Calculated properties

crystal; space group; system; functional; remark; highest phonon wavenumber at q = 0 (without LO–TO splitting) [1/cm]; expt.
lithium niobite (LiNbO2); -; +2% biaxial strain in the (10-10) plane; PET-OMat-S+D3(BJ) (machine-learned potential); without LO-TO splitting; 680; -
NiCuIn4; P4/mmm; at 3 GPa; HSE; without LO-TO splitting; 202; -
CoAu5; Cmmm; -; PET-OMat-S (machine-learned potential); "not the ground state; doubtful: it relaxed to a cell whose proportions differ from the given one's by over 8%; without LO-TO splitting"; 149; -
wurtzite BN; -; +2.25% shear strain between [1-100] and [11-20]; r²SCAN; without LO-TO splitting; 1146; unstrained BN (hexagonal, AA' stacking, P63/mmc): highest zone-centre phonon = 1366 cm⁻¹ (Raman spectroscopy)
Ti3W3Si4; Amm2; -; GGA-PBEsol; without LO-TO splitting; 485; -
W2AlC; P63/mmc; -; PET-OMat-S (machine-learned potential); without LO-TO splitting; 615; -
Au2SiTe3; Cmc21; -; rVV10; without LO-TO splitting; 346; -
In7N3As3Sb; Imm2; -2.4% uniaxial strain along [001]; r²SCAN; without LO-TO splitting; 487; -